Simulation summary

According to AFQMC on the volume (with the RPA's size correction), thortveitite-type indium pyrosilicate has a V_0 (AFQMC) of 11.93 Å^3/atom, an AFQMC volume correction of -0.5 % and an AFQMC bulk modulus of 175 GPa. In experiments on it, the volume is 11.89 Å³/atom (300 K, diffraction).
At the AFQMC on the volume (with the RPA's size correction and r2SCAN's curve) level, rocksaline WMgN2 shows a V_0 (AFQMC) of 9.66 Å^3/atom and an AFQMC bulk modulus of 292 GPa.
At the AFQMC on the volume (with the RPA's size correction) level, hexagonal MoW2N6 (space group P-62m, No. 189) shows a V_0 (AFQMC) of 9.43 Å^3/atom, an AFQMC volume correction of -0.7 % and an AFQMC bulk modulus of 337 GPa.
At the AFQMC on the volume (with the RPA's size correction) level, monoclinic Al2GeO5 (space group C2/c, No. 15) shows a V_0 (AFQMC) of 9.07 Å^3/atom, an AFQMC volume correction of 0.7 % and an AFQMC bulk modulus of 229 GPa.
At the AFQMC on the volume (with the RPA's size correction) level, triclinic Be2Sb2O7 (space group P-1, No. 2) shows a V_0 (AFQMC) of 10.21 Å^3/atom, an AFQMC volume correction of -1.3 % and an AFQMC bulk modulus of 167 GPa.
According to AFQMC on the volume (with the RPA's size correction), corundum (aluminum(III) oxide) has a V_0 (AFQMC) of 8.58 Å^3/atom, an AFQMC volume correction of 0.9 % and an AFQMC bulk modulus of 250 GPa. Measurements on it find a volume of 8.47 Å³/atom (diffraction) and a bulk modulus of 253 GPa (trigonal).
At the AFQMC on the volume (with the RPA's size correction and r2SCAN's curve) level, cubic germanium(II) selenide (space group P2_13, No. 198) shows a V_0 (AFQMC) of 25.46 Å^3/atom and an AFQMC bulk modulus of 21 GPa. As measured, GeSe (Pnma) has a volume of 22.57 Å³/atom (diffraction) and a bulk modulus of 37.9 GPa.
According to AFQMC on the volume (with the RPA's size correction), tetragonal germanium (space group P4_32_12, No. 96) has a V_0 (AFQMC) of 20.41 Å^3/atom, an AFQMC volume correction of -2.3 % and an AFQMC bulk modulus of 67 GPa. Experiment gives it a volume of 20.45 Å³/atom (diffraction) and a bulk modulus of 76 GPa (Ge-III, st12, pressure derivative fixed at 5, compression).
According to AFQMC on the volume (with the RPA's size correction), rhombohedral Mo2WN6 (space group R32, No. 155) has a V_0 (AFQMC) of 9.38 Å^3/atom, an AFQMC volume correction of -1.0 % and an AFQMC bulk modulus of 351 GPa.
At the AFQMC on the volume (with the RPA's size correction and r2SCAN's curve) level, reidite (ZrSiO4) (space group I41/a) shows a V_0 (AFQMC) of 9.77 Å^3/atom and an AFQMC bulk modulus of 249 GPa. Measurements on it find a volume of 10.09 Å³/atom (diffraction). Measurements on ZrSiO4 (zircon, I41/amd) find a bulk modulus of 227 GPa (single crystal, 298 K, assumed K' of 6.5; data considered anomalous, high-pressure X-ray diffraction).
According to AFQMC on the volume (with the RPA's size correction), RaSiF6 (space group F-43m) has a V_0 (AFQMC) of 16.82 Å^3/atom, an AFQMC volume correction of -1.4 % and an AFQMC bulk modulus of 35 GPa.
At the AFQMC on the volume (with the RPA's size correction and r2SCAN's curve) level, cotunnite-type ZrO2 (space group Pnma) shows a V_0 (AFQMC) of 9.99 Å^3/atom and an AFQMC bulk modulus of 235 GPa. As measured, ZrO2 (Pnma) has a bulk modulus of 316 GPa (OII). As measured, ZrO2 (P21/c) has a volume of 11.72 Å³/atom (diffraction).
At the AFQMC on the volume (with the RPA's size correction and r2SCAN's curve) level, tetragonal SnInAu2ThY (space group P-4m2, No. 115) shows a V_0 (AFQMC) of 25.62 Å^3/atom and an AFQMC bulk modulus of 102 GPa.
According to AFQMC on the volume (with the RPA's size correction), cubic caesium hexafluorophosphate (space group F-43m, No. 216) has a V_0 (AFQMC) of 21.35 Å^3/atom and an AFQMC volume correction of -4.2 %.
According to AFQMC on the volume (with the RPA's size correction), cubic NbAgF6 (space group Fm-3m, No. 225) has a V_0 (AFQMC) of 20.49 Å^3/atom and an AFQMC volume correction of 0.0 %.
According to AFQMC on the volume (with the RPA's size correction), cubic KSrGeNbO6 (space group F-43m, No. 216) has a V_0 (AFQMC) of 11.71 Å^3/atom, an AFQMC volume correction of -0.6 % and an AFQMC bulk modulus of 195 GPa.